{"compound": "Cd2Sc", "space_group": "P6/mmm, #191", "method": "BEEF-vdW", "volume per atom [Å^3/atom]": 22.7}
{"compound": "NbTaSc2O8", "space_group": "P-1, #2", "method": "DFT-PBEsol", "remark": "doubtful: the cell and its end members may not have kept one structure", "energy relative to the composition-weighted average of ScTaO4 and ScNbO4 in their P21/c forms [meV atom⁻¹]": 0.141}
{"compound": "Mo8SiGe3", "space_group": "P422", "method": "DFT-PBEsol", "volume per atom [Å^3/atom]": 14.8}
{"compound": "InAl3P2Sb2", "space_group": "P-4m2", "method": "LAK", "theoretical lowest direct band-gap energy E_dir [eV]": 1.541}
{"compound": "BeZn3SeTe2S", "space_group": "Pmm2", "method": "PET-MAD-S 1.6+D3(BJ) (machine-learned potential)", "shear sound speed (polycrystalline) [km s⁻¹]": 2.486, "θ_D^el [K]": 290.7}
{"compound": "ordered Zn0.8Hg0.2O", "space_group": "I4/m, #87", "method": "DFT (LDA)", "remark": "without LO-TO splitting", "highest optical phonon frequency at Γ [cm⁻¹]": 577}
{"compound": "Mn", "space_group": "R-3m, #166", "system": "(0001) biaxial strain, ε = -2%", "method": "PET-OMAD-S (machine-learned potential)", "remark": "without LO-TO splitting", "highest optical phonon frequency at Γ [cm⁻¹]": 288}
{"compound": "δ-Ni2Al3", "method": "EAM (force field)", "lowest zone-center optical phonon frequency (negative if imaginary) [cm⁻¹]": 179.1}
{"compound": "In2Sc3Y2N7", "space_group": "R3m, #160", "system": "(0001) biaxial strain, ε = -1.5%", "method": "DFT-HSE06", "a [angstrom]": 3.253, "c [angstrom]": 56.16, "crystallographic density D_x [g/cm³]": 6.199, "avg. NN distance r_NN [angstrom]": 2.290, "shortest Sc–neighbor distance in the first coordination shell [angstrom]": 2.248, "distance from Sc to its farthest first-shell neighbor [angstrom]": 2.279}
{"compound": "RhSn2", "space_group": "Fm-3m", "system": "-1% biaxial strain in the (001) plane", "method": "rev-vdW-DF2", "remark": "without LO-TO splitting", "highest optical phonon frequency at Γ [cm⁻¹]": 147}
{"compound": "Bi2Ca4O", "space_group": "I4/mmm, #139", "method": "DFT-HSE06", "a [angstrom]": 4.738, "c [angstrom]": 16.55, "crystallographic density D_x [g/cm³]": 5.310, "avg. NN distance r_NN [angstrom]": 2.716, "experiment": "a = 4.719 Å"}
{"compound": "Zn2AgInTe4", "space_group": "I-42m", "method": "LMBJ", "theoretical energy band gap [eV]": 1.50}
{"compound": "CoRh2In", "space_group": "Fm-3m", "method": "DFT (LDA)", "volume per atom [Å^3/atom]": 14.0}
{"compound": "ZnPd2Ta3", "space_group": "P4mm, #99", "method": "DFT-r2SCAN", "volume per atom [Å^3/atom]": 16.0}
{"compound": "ordered PtIn0.5Ga0.5", "space_group": "P4/mmm, #123", "method": "DFT (LDA)", "theoretical energy band gap [eV]": 0.00}
{"compound": "InAu5", "space_group": "P-6m2, #187", "method": "PET-MAD-S 1.6 (machine-learned potential)", "lowest zone-center optical phonon frequency (negative if imaginary) [cm⁻¹]": 29.62}